[PBE+D3(BJ)] TiAsCl (space group P3m1), +3% biaxial strain in the (0001) plane, other dimensions held: lowest zone-centre optic mode frequency (negative when imaginary) = 130.2 cm-1
[PBE+D3(BJ)] VSn2S3Se3 (space group P3m1), -2% biaxial strain in the (0001) plane: relative change in the (0001) interplanar spacing = 1.752 %
[DFT-PBE] zinc-blende ZnS (space group F-43m): atomic volume = 20.2 Å3/atom; vs measured: volume = 20.51 Å³/atom (diffraction)
[DFT-PBE] tetragonal LiBSiO₄ (space group I-4): average electron effective mass = 0.57 m0
[HSE06@PBE] LaYAl2O6 (space group P-3m1): calculated band gap = 5.33 eV
[DFT-PBEsol] hexagonal MnCo (space group P-6m2): density = 9.429 g/cc, average nearest-neighbor distance = 2.404 Å, lattice parameter along the a axis = 2.437 Å, c lattice constant = 3.899 Å, average distance from the Mn site to its 6 nearest neighbors = 2.404 Å
[PET-OMat-S (machine-learned potential)] rhombohedral Ti₇CN₆ (space group R-3m), uniaxially strained by +2.4% along [0001], zero transverse strain: energy relative to the unstrained structure = 7.865 meV per atom, uniaxial stress (+ tensile, − compressive) = 10.71 GPa
[MACE-MPA-0 (machine-learned potential)] CaIn2Si2O8 (space group P-3c1) (remark: without LO-TO splitting): top zone-centre optical mode = 1052 cm-1
[DFT-PBE] tetragonal TiNiSi₂ (space group P4/mmm): atomic volume = 12.8 Å3/atom
[DFT-PBEsol] Al5P3As2 (space group I-4m2), -1.5% biaxial strain in the (110) plane: atomic volume = 21.1 Å3/atom
[DFT-r2SCAN] tetragonal MnRuCo₂Pt₂Ni₂ (space group P4/mmm), biaxially strained by -1.2% in the (001) plane: near-Fermi-level density of states (DOS, window half-width ≈ 0.4 eV) = 0.743 states/eV per atom, spin polarization ratio near the Fermi energy = -15.65 %, largest local magnetic moment (spin contribution) = 3.675 Bohr magnetons, energy relative to the unstrained structure = 2.909 meV per atom, mean biaxial stress (tension positive) = -3.143 GPa
[DFT-r2SCAN] VPtS4 (space group P2/m), on the lattice of TaPtS4: calculated band gap = 0.00 eV
[DFT-r2SCAN] tetragonal Pb₂HgSn₂Te₅ (space group P4mm), under 2 GPa pressure: atomic volume = 30.5 Å3/atom
[DFT-PBE] trigonal BeZnSe₂ (space group P3m1) (remark: without LO-TO splitting): top zone-centre optical mode = 492 cm-1
[DFT (LDA)] monoclinic HfPtS₄ (space group P2/m): average electron effective mass = 0.43 m0
[PET-MAD-S 1.6 (machine-learned potential)] cubic CdPd₂ (space group Fd-3m): Hill shear modulus = 27.34 GPa, isotropic Young's modulus in the Voigt–Reuss–Hill (VRH) scheme = 76.26 GPa, elastic modulus C11 = 138.9 GPa, elastic modulus C12 = 112.0 GPa, elastic modulus C44 = 43.87 GPa, Poisson's ratio νH in the Hill approximation = 0.395
[DFT-r2SCAN] BaPtGe (space group P213): near-Fermi-level density of states (DOS, window half-width ≈ 0.4 eV) = 0.259 states/eV per atom
[WC] B2 CoFe (space group Pm-3m): near-Fermi-level density of states (DOS, window half-width ≈ 0.2 eV) = 0.760 states/eV per atom, ⟨vF⟩ = 3.733 10⁵ m/s, spin polarization ratio near the Fermi energy = -58.63 %, largest local magnetic moment (spin contribution) = 2.739 Bohr magnetons; vs measured: ordered moment = 3 μB (B2, for Fe, ordered alloy, approximate value, polarised neutron diffraction)
[PET-OMAD-S (machine-learned potential)] monoclinic ordered Ge₀.₁₂₅Si₀.₈₇₅C (space group Pm): θD from elastic constants = 1032 K
[MACE-MPA-0+D3(BJ) (machine-learned potential)] tetragonal B₂NAs (space group P-4m2), biaxially strained by +1% in the (110) plane (remark: doubtful: it relaxed to a cell whose proportions differ from the given one's by over 8%): lowest zone-centre optic mode frequency (negative when imaginary) = 307.2 cm-1
[SevenNet-l3i5 (machine-learned potential)] orthorhombic ordered Ta₀.₅Nb₀.₅Sb (space group Imm2) (remark: doubtful: it relaxed to a cell whose proportions differ from the given one's by over 8%): E_f = -0.04 eV/atom
[PBE+D3(BJ)] orthorhombic AlB₃N₄ (space group Pmm2), under 1.5 GPa pressure: atomic volume = 9.5 Å3/atom
[DFT-PBEsol] elemental silicon-II, +2.4% uniaxial deformation along [110]: near-Fermi-level density of states (DOS, window half-width ≈ 0.2 eV) = 0.361 states/eV per atom, ⟨vF⟩ = 12.77 10⁵ m/s, uniaxial stress (+ tensile, − compressive) = 3.781 GPa
[DFT-PBE] cubic potassium metaniobate (space group Pm-3m), in the RbNbO₃ lattice (remark: doubtful): direction-averaged hole mass mh (harmonic mean) = 1.564 m0
[DFT-PBEsol] orthorhombic scandium orthotantalate (space group Cmc2₁), under 15 GPa pressure (remark: doubtful): direction-averaged hole mass mh (harmonic mean) = 1.707 m0
[DFT-PBEsol] orthorhombic ordered W₀.₅Mo₀.₅ (space group Cmmm), +0.5% uniaxial deformation along [001]: calculated band gap = 0.00 eV
[PBE+D3(BJ)] trigonal SnPt₃SSe₇ (space group P3m1), biaxially strained by +0.8% in the (0001) plane: atomic volume = 20.9 Å3/atom
[PBE+D3(BJ)] TiZrS4 (space group P3m1), -0.75% uniaxial strain along [11-20] (remark: without LO-TO splitting): top zone-centre optical mode = 367 cm-1
[DFT-r2SCAN] tetragonal ordered SrHf₀.₅Ti₀.₅O₃ (space group P4/mcc) (remark: doubtful: it includes the strain energy of another functional's geometry): total energy with respect to the I4/m-ordered phase = 8.318 meV per atom
[DFT-r2SCAN] monoclinic InGa₂Al₃N₆ (space group Cm), -0.5% uniaxial deformation along [001]: lattice parameter along the a axis = 16.71 Å, b lattice parameter = 3.194 Å, c lattice constant = 5.167 Å, density = 5.049 g/cc, average nearest-neighbor distance = 1.910 Å, smallest first-neighbour distance of nitrogen = 1.847 Å
[DFT-PBEsol] monoclinic AgBiO₂ (space group C2/m): calculated band gap = 1.07 eV
[PBE+D3(BJ)] monoclinic AlBN₂ (space group Cm): lattice parameter along the a axis = 18.14 Å, b lattice parameter = 2.545 Å, c lattice constant = 5.209 Å, density = 2.751 g/cc, average nearest-neighbor distance = 1.622 Å, angle between the a and c axes of the conventional cell = 97.73 degrees